Computed values

When BYF (space group C2/m) is calculated with r2SCAN meta-GGA, the atomic volume is 14.0 Å³/atom.
We ran r2SCAN meta-GGA on monoclinic lanthanum tantalate (space group P2<sub>1</sub>/c) and found that its atomic volume is 13.7 Å³/atom. Experimentally, LaTaO4 (P21/c) has a volume of 13.63 Å³/atom (diffraction).
When the thulium lead carbide Tm<sub>3</sub>PbC (space group Pm-3m) is calculated with r2SCAN meta-GGA, the atomic volume is 22.2 Å³/atom.
We ran r2SCAN meta-GGA on ThGeS (space group I4/mmm) and found that its atomic volume is 22.5 Å³/atom. In the lab, it shows a volume of 22.18 Å³/atom (diffraction).
We ran r2SCAN+rVV10 on NaGe<sub>3</sub>SbTe<sub>5</sub> (space group R3m) and found that its atomic volume is 28.4 Å³/atom.
We ran r2SCAN meta-GGA on the Gd-Zn-Al compound GdZnAl (space group P6<sub>3</sub>/mmc) and found that its atomic volume is 21.0 Å³/atom.
We ran r2SCAN+rVV10 on the actinium bismuth telluride Ac<sub>3</sub>Bi<sub>2</sub>Te (space group Immm) and found that its atomic volume is 39.4 Å³/atom.
We ran r2SCAN+rVV10 on the praseodymium neodymium telluride PrNdTe (space group I4/mmm) and found that its atomic volume is 30.3 Å³/atom.
When Cu2HgSnTe3Se (space group Cm) is calculated with HSEsol, the atomic volume is 27.9 Å³/atom.
When the lanthanum tin oxide La<sub>4</sub>Sn<sub>2</sub>O (space group I4/mmm) is calculated with r2SCAN meta-GGA, the atomic volume is 30.1 Å³/atom.
We ran r2SCAN meta-GGA on Li5Cu2Ni3O10 (space group P-1) and found that its atomic volume is 8.4 Å³/atom.
When As3Te2 (space group R-3m) is calculated with r2SCAN+rVV10, the atomic volume is 26.0 Å³/atom.
We ran HSE06 hybrid DFT on InGaTe3 (space group Cc) and found that its atomic volume is 34.7 Å³/atom.
When the Ba-Ni-Cu compound BaNi<sub>2</sub>Cu<sub>3</sub> (space group Cmcm) is calculated with r2SCAN meta-GGA, the atomic volume is 16.5 Å³/atom.
We ran r2SCAN+U on lithium nickel borate (space group P-6) and found that its atomic volume is 9.3 Å³/atom.
We ran r2SCAN meta-GGA on lithium hexaboride (space group Pm-3m) and found that its atomic volume is 10.1 Å³/atom.